{"formula": "ordered Sn0.5Ge0.5", "sg": "P6_3/mmc, no. 194", "xc": "LDA+SOC", "calculated band gap [eV]": 0.00}
{"formula": "MoCrS4", "sg": "P-6m2", "xc": "PBE", "calculated band gap [eV]": 0.16}
{"formula": "Ta2VNbO10", "sg": "Amm2, no. 38", "case": "at 20 GPa", "xc": "AM05", "calculated band gap [eV]": 1.81}
{"formula": "ordered CuSnAs0.25P0.75", "sg": "P-43m, no. 215", "xc": "r2SCAN", "calculated band gap [eV]": 0.00}
{"formula": "ordered GeS0.25Se0.5Te0.25", "sg": "Pm, no. 6", "case": "+1% biaxial strain in the (001) plane", "xc": "GW (G0W0@PBE)", "calculated band gap [eV]": 0.99}
{"formula": "HfWNb2O8", "sg": "Cmm2, no. 35", "xc": "HSE06", "calculated band gap [eV]": 0.00}
{"formula": "CuLaMo2O8", "sg": "I-4", "case": "at 4 GPa", "xc": "PBEsol+U", "calculated band gap [eV]": 1.53}
{"formula": "RbO", "sg": "P-62m, no. 189", "xc": "LDA", "calculated band gap [eV]": 2.02}
{"formula": "Pb3SnS2Se2", "sg": "Pmmm", "case": "-3% uniaxial strain along [100]", "xc": "revPBE", "calculated band gap [eV]": 0.00}
{"formula": "BC2N", "sg": "P2221", "xc": "HSE06@PBE", "calculated band gap [eV]": 3.36, "experiment": "BC2N (phase not stated): band gap 2.0 eV"}
{"formula": "K2O", "sg": "Fm-3m", "xc": "PBE0@PBE", "calculated band gap [eV]": 4.38}
{"formula": "TiSiP2I2", "sg": "Pm, no. 6", "case": "at 2 GPa", "xc": "rev-vdW-DF2", "calculated band gap [eV]": 0.00}
{"formula": "AlSb", "case": "-1.6% uniaxial strain along [110]", "xc": "GW (G0W0@PBE)", "calculated band gap [eV]": 1.56, "experiment": "unstrained AlSb (F-43m): band gap 1.68 eV (27 K)"}
{"formula": "ordered Sc0.25Al0.25In0.5N", "sg": "P2/m, no. 10", "case": "+2% biaxial strain in the (001) plane, other dimensions held", "xc": "PBE", "calculated band gap [eV]": 0.53}
{"formula": "ZrSnS4", "case": "atomically thin sheet", "xc": "HSE06", "calculated band gap [eV]": 1.18}
{"formula": "ordered BaZr0.5Ti0.5O3", "sg": "P4/mmm, no. 123", "case": "+4.5% shear strain between [001] and [110]", "xc": "PBE", "calculated band gap [eV]": 2.07, "experiment": "unstrained BaZr0.5Ti0.5O3 (alloy, Pm-3m): band gap 3.3 eV (diffuse reflectance)"}